Simulation summary

ordered In0.25Al0.75P0.75As0.25 (Pmm2, No. 25) (at a pressure of 3 GPa) was studied in MN15, where its calculated minimum direct energy gap equals 3.369 eV. Within r²SCAN, wurtzite InP is found to have a V/N of 25.7 A^3/atom. Measurements on InP (F-43m) find a volume of 25.03 Å³/atom (diffraction).